First-principles data

GFN1-xTB (tight binding) predicts that ordered W₀.₅Mo₀.₅Se₂ (P6̄m2) (-0.75% biaxial strain in the (0001) plane) has a theoretical band gap of 1.13 eV. Measurements on W0.5Mo0.5Se2 (monolayer, P63/mmc) find an optical gap of 1.65 eV (monolayer, 12 K, photoluminescence).
LDA gives cuprite (cuprous oxide) a Poisson's ratio (Hill average) of 0.485 and a longitudinal speed of sound in a polycrystal of 4.845 km/s. When it is measured, the Poisson's ratio is 0.454 (single crystal, ultrasonic) and the longitudinal speed of sound is 4.5 km/s (single crystal).